We ran HISS on lead zirconium oxide (Pb4Zr3O10) [I4/mmm] and found that its theoretical band gap is 3.6 eV.

We ran GW (G0W0@r²SCAN) on GaAl3N4 [P-43m] and found that its theoretical band gap is 4.9 eV. In experiments on Al0.75Ga0.25N (alloy, wurtzite, P63mc), the band gap is 5.25 eV (film, 300 K, deep-UV photoluminescence).